Formula  Space group  Case  Method  Remark  Result  observed
spinel CdY<sub>2</sub>Se<sub>4</sub>  Fd-3m, #227  -  DD-r2SCANH with spin-orbit coupling  -  calculated band gap 1.77 eV  -
IrNbO2Cl4  Cm  -  r2SCAN+rVV10  -  calculated band gap 1.22 eV  -
Te<sub>7</sub>O<sub>12</sub>F<sub>4</sub>  P1, #1  -  r2SCAN+rVV10  -  static dielectric constant 18.3  -
HfGa<sub>2</sub>Se<sub>4</sub>  P-3m1, #164  -  DFT-HSE06  -  calculated band gap 0.88 eV  -
KCsTeS<sub>2</sub>  Cmc2<sub>1</sub>, #36  -  r2SCAN+rVV10  -  density 3.69 g/cm³; cohesive energy 3.05 eV/atom  -
Bi<sub>2</sub>PbRa<sub>2</sub>  Immm, #71  -  r2SCAN+rVV10  -  energy above competing phases 2 meV/atom; states at Fermi level 0.41 per eV per atom  -
scheelite ScPO<sub>4</sub>  -  -  DFT-HSE06  -  calculated least direct gap 6.27 eV  -
Cu<sub>3</sub>Ru<sub>2</sub>Ho<sub>5</sub>  R-3m, #166  -  DFT-r2SCAN  -  volume 19.6 Å³/atom  -
Ga<sub>2</sub>InP<sub>4</sub>H<sub>3</sub>  Cmc2<sub>1</sub>, #36  -  DFT-HSE06  -  net magnetic moment 0.00 μB/atom  -
Al<sub>8</sub>Ag<sub>4</sub>Cu  I4mm, #107  -  r2SCAN+rVV10, from the Fermi surface  -  mean plasma frequency 6.75 eV  -
AlB<sub>2</sub>  P6/mmm, #191  -  DFT-PBEsol  -  lowest optical vibration at Γ 298 cm⁻¹; highest vibration at Γ, without the longitudinal shift 976 cm⁻¹  highest zone-centre phonon 980 cm⁻¹ (hexagonal AlB2-type, Raman scattering)
NaSnTeI  Pmm2  -  r2SCAN+rVV10 with independent particles and G0W0's gap, at long wavelengths  -  long-wave birefringence by independent particles 1.020; long-wave refractive index by independent particles 3.99  -
SnYSbO<sub>6</sub>  P4<sub>2</sub>nm, #102  -  a calculation of effective masses (r2SCAN on HSE06's structure, without spin-orbit coupling)  -  mean hole mass 2.23 mₑ; density-of-states mass of the electrons 0.34 mₑ; electron mass in the lightest direction 0.33 mₑ; electron mass in the heaviest direction 0.36 mₑ; electrons' distance to the next band at their edge 1.92 eV; density-of-states mass of the holes 2.18 mₑ  -
MnTlAs  P4/nmm  -  DFT-HSE06  -  calculated band gap 0.07 eV  -
Al<sub>3</sub>Zn<sub>2</sub>Sb<sub>3</sub>Se<sub>2</sub>  Imm2, #44  -  DFT-HSE06  -  volume 26.9 Å³/atom  -
Cu<sub>2</sub>CaSi<sub>2</sub>  I4/mmm, #139  -  linear response in PBEsol  -  electron-phonon coupling λ 0.26  -
AlY<sub>2</sub>Si<sub>2</sub>  Immm, #71  -  DFT-PBE  -  lowest plasma frequency of any direction 3.02 eV; highest plasma frequency of any direction 5.01 eV; root-mean-square Fermi velocity 4.79 10⁵ m/s; resistivity times mean free path 16.7 10⁻¹⁶ Ω m²; resistivity times mean free path, along the best axis 11.1 10⁻¹⁶ Ω m²; resistivity times mean free path, along the worst axis 25.6 10⁻¹⁶ Ω m²  -
CsAlF4  I41/a  -  DFT-r2SCAN  -  electronic permittivity by r2SCAN 1.88  -
wurtzite AgI  -  -  an independent-particle absorption spectrum (r2SCAN+rVV10, shifted to HSE06's gap)  -  birefringence at 589 nm 0.010; refractive index at 589 nm 2.26; calculated height of the onset of absorption above the band gap 0.04 eV  size of the birefringence 0.01 (iodyrite, single crystal, at 589 nm), refractive index 2.22 (printed as n_e)
SnLiSb  F-43m, #216  -  DFT-PBEsol  -  calculated band gap 0.00 eV  -
CuPtBa<sub>2</sub>P<sub>2</sub>  P-6m2, #187  -  r2SCAN+rVV10  -  density 7.02 g/cm³; energy above competing phases 36 meV/atom; cohesive energy 4.67 eV/atom; states at Fermi level 0.30 per eV per atom  -
Ni<sub>2</sub>CaAs<sub>2</sub>  I4/mmm, #139  -  r2SCAN, from the optical spectrum  -  plasma energy of the free electrons 4.84 eV  plasma energy 4.34 eV (single crystal, in the basal plane, 300 K, ab-plane reflectance)
NaCl-type BaTe  -  -  DFT-r2SCAN  -  density 4.99 g/cm³; cohesive energy 4.27 eV/atom  density 5.13 g/cm³ (298 K), cohesive energy 707 kJ/mol (heats of formation)
WKO<sub>2</sub>N  P4mm, #99  -  DFT-r2SCAN  -  formation energy -1.73 eV/atom  -
Ba2AcN2I  Pc  -  DFT-r2SCAN  -  static dielectric constant 31.8  -
Be<sub>2</sub>SrK<sub>2</sub>H<sub>8</sub>  R-3m, #166  -  DFT-r2SCAN  -  electronic permittivity 3.08  -
Au<sub>3</sub>Rb<sub>4</sub>  I-43d, #220  -  DFT-r2SCAN  -  density 5.61 g/cm³; energy above competing phases 25 meV/atom; cohesive energy 2.16 eV/atom; states at Fermi level 0.86 per eV per atom  -
Tl<sub>4</sub>TbNa<sub>3</sub>  R32, #155  -  DFT-r2SCAN  4f moments left out  net magnetic moment 0.00 μB/atom  -
SnTiO<sub>4</sub>  Cmmm, #65  -  DFT-r2SCAN  -  formation energy -2.56 eV/atom  -
CsAsF<sub>6</sub>  R-3, #148  gap: G0W0  the Bethe-Salpeter equation (on r2SCAN's bands, from G0W0's gap)  -  calculated photon energy of the first bright exciton (counted from G0W0's gap) 8.81 eV  -
Pb<sub>2</sub>Rb<sub>2</sub>O<sub>3</sub>  I2<sub>1</sub>3, #199  -  HSE06 with spin-orbit coupling  -  share of the conduction edge's spins on one axis in HSE06 33 %; spin splitting at the conduction edge in HSE06 31 meV; band gap with spin-orbit coupling in HSE06 1.88 eV; spin splitting at the valence edge in HSE06 0.000 meV; Rashba coefficient of the conduction edge in HSE06 0.57 eV Å; Rashba coefficient of the valence edge in HSE06 0.01 eV Å  -
Th<sub>3</sub>As<sub>4</sub>  I-43d, #220  temperature: 600  DFT-r2SCAN  -  lattice thermal conductivity in its best direction at 600 K by the Boltzmann equation in r2SCAN 1.65 W/(m K); mean lattice thermal conductivity with one isotope of each element at 600 K by the Boltzmann equation in r2SCAN 1.65 W/(m K); share of the heat-carrying phonons' scattering that is by four-phonon collisions at 600 K by the Boltzmann equation in r2SCAN 7 %; free path beyond which half of the heat is carried at 600 K by the Boltzmann equation in r2SCAN 14.2 nm; lattice thermal conductivity along a at 600 K by the Boltzmann equation in r2SCAN 1.65 W/(m K); lattice thermal conductivity along b at 600 K by the Boltzmann equation in r2SCAN 1.65 W/(m K)  -